Computed values

- CdCu₂I₄ [I4̄2m]: DFT (LDA) elastic constant C13 20.05 GPa, elastic constant C33 30.56 GPa, elastic constant C44 14.15 GPa, Poisson's ratio (Hill average) 0.311, longitudinal speed of sound in a polycrystal 2.674 km/s, transverse speed of sound in a polycrystal 1.401 km/s
- Cu4TiS4 [I-42m]: DFT (LDA) (remark: doubtful: it includes the strain energy of another functional's geometry) energy of formation -0.72 eV/atom
- AlInCdTe₄ [I4̄]: PET-MAD-S 1.6 (machine-learned potential) (remark: without LO-TO splitting) top optical phonon 311 cm-1
- In3Al2N5 [Imm2]: DFT (r2SCAN) lowest optical phonon at the zone centre (negative if imaginary) 88.93 cm⁻¹, mean lattice thermal conductivity at 300 K 57.57 W/(m K), mean lattice thermal conductivity at 300 K with a single isotope of each element 58.03 W/(m K)
- KRb₃Cs₂At₆ [Cm]: DFT-PBEsol energy of formation -1.47 eV/atom
- Cu2As [Fm-3m]: SCAN volume 14.9 Å³/atom; vs experimental value: Cu2As (P4/nmm): volume = 14.21 Å³/atom (diffraction)
- Mn₂CdNAs [Cmcm]: hybrid DFT (HSE06) net moment 0.00 μB/atom
- MgPbSSe [C2/m]: DFT-PBEsol lowest optical phonon at the zone centre (negative if imaginary) 50.96 cm⁻¹